First-principles data

cadmoselite (cadmium selenide) by DFT-PBE => Voigt–Reuss–Hill shear modulus 14.90 GPa, Hill-averaged Young's modulus 40.30 GPa, elastic stiffness c11 66.51 GPa, elastic stiffness c12 37.94 GPa, elastic stiffness c13 31.17 GPa; vs expt.: shear modulus = 15.3 GPa, Young's modulus = 41 GPa (polycrystal, 298 K), C11 = 74 GPa (single crystal, 298 K), C12 = 45.2 GPa (hexagonal, point group 6mm, single crystal), C13 = 38.9 GPa
FeB-type titanium monosilicide (Pnma, no. 62), under 7.5 GPa by PW91 => N(E) within ~0.2 eV of EF 0.280 states/eV per atom
antifluorite rubidium sulphide (Fm3̄m, no. 225) by DFT-PBE => V/N 40.9 Å³ per atom; vs expt.: volume = 37.31 Å³/atom (diffraction)
cubic YAu₂Cd intermetallic (Fm3̄m, no. 225), lattice fixed to that of YAu₂In by DFT (LDA) => N(E) within ~0.2 eV of EF 0.538 states/eV per atom, mean magnitude of the group velocity on the Fermi surface 7.258 10⁵ m/s